DFT-LDA predicts that rutile TiO2 (P42/mnm, tetragonal) (+3.6% biaxial strain in the (001) plane) has a cell volume per atom of 10.6 Å3/atom. In experiments on unstrained TiO2 (P42/mnm), the volume is 10.40 Å³/atom (diffraction).

r2SCAN+rVV10 predicts that 1T-NbSe2 (P-3m1, trigonal) has a cell volume per atom of 22.0 Å3/atom. Measurements on NbSe2 (P-6m2) find a volume of 22.24 Å³/atom (diffraction).

DFT (PBE) gives wurtzite BeO (P63mc) (+1.12% shear strain between [0001] and [11-20]) an energy relative to the unstrained structure of 0.742 meV per atom and a stress in shear of 2.767 GPa.

DFT (PBEsol) predicts that 39R-SiC (+1.5% biaxial strain in the (11-20) plane) has an energy relative to the unstrained structure of 7.550 meV per atom and an average in-plane stress (tensile positive) of 7.913 GPa.

DFT (PBEsol) predicts that ScAlN2 (R-3m) (-0.5% biaxial strain in the (10-10) plane) has a calculated direct gap Eg,dir of 2.501 eV.

MACE-MPA-0+D3(BJ) (machine-learned potential) gives W2SSe2Te (Cm, monoclinic) (+2.4% shear strain between [001] and [010]) an energy relative to the unstrained structure of 2.563 meV per atom and a stress in shear of 1.616 GPa.

DFT (PBE) predicts that Sr2NF (R-3m) has a density of 4.440 g/cm^3, a ⟨dNN⟩ of 2.641 Å, a lattice parameter along the a axis of 3.795 Å, a lattice constant c of 18.74 Å and a mean F-site bond distance (CN = 6) of 2.802 Å.

MACE-MPA-0 (machine-learned potential) predicts that stannite-type Cu2FeSnSe4 (-1% uniaxial strain along [110]) has a cell volume per atom of 23.5 Å3/atom.

SevenNet-0 (machine-learned potential) gives CdZnSi2O6 (C2/c) a formation energy per atom of -2.20 eV per atom.

MACE-MPA-0+D3(BJ) (machine-learned potential) gives t-Te (-2% uniaxial strain along [1-100]) (remark: doubtful: it relaxed to a cell whose proportions differ from the given one's by over 8%) a cell volume per atom of 30.7 Å3/atom. In experiments on unstrained Te (P3121), the volume is 33.99 Å³/atom (diffraction).

DFT (PBE) gives Ti2NbN3 (P-3m1, trigonal) (-0.5% biaxial strain in the (0001) plane) a cell volume per atom of 9.9 Å3/atom.

DFT (PBE) predicts that TaSiCSn (Pmm2) (-2.4% biaxial strain in the (001) plane, other dimensions held) has a density of electronic states g(E) within roughly 0.2 eV on either side of the Fermi level of 0.467 states/eV per atom, an average vF of 4.362 10⁵ m/s and an average in-plane stress (tensile positive) of -7.013 GPa.

r2SCAN meta-GGA gives MoNb5CN5 (P3m1, trigonal) (at 8 GPa) a cell volume per atom of 10.5 Å3/atom.

MACE-MPA-0 (machine-learned potential) predicts that NbSi3C2Ge2 (P3m1, trigonal) has a VRH shear modulus G of 39.91 GPa, a Young's modulus (Voigt–Reuss–Hill average) of 108.6 GPa, an elastic stiffness constant C11 of 205.1 GPa, an elastic stiffness constant C12 of 101.1 GPa, an elastic stiffness constant C13 of 83.00 GPa and an elastic stiffness constant C33 of 224.6 GPa.

GFN1-xTB (tight binding) gives CuAgCl2 (P-4m2, tetragonal) (at 2 GPa) (remark: doubtful: it relaxed to a cell whose proportions differ from the given one's by over 8%) a calculated direct gap Eg,dir of 1.781 eV.

MS2 gives Pb2GeSe3 (P-3m1, trigonal) (P-3m1 order with 17% unlike pairs) (remark: doubtful: it includes the strain energy of another functional's geometry) an energy measured from that of the P-3m1 ordering with an unlike-pair fraction of 33% of 1.439 meV per atom.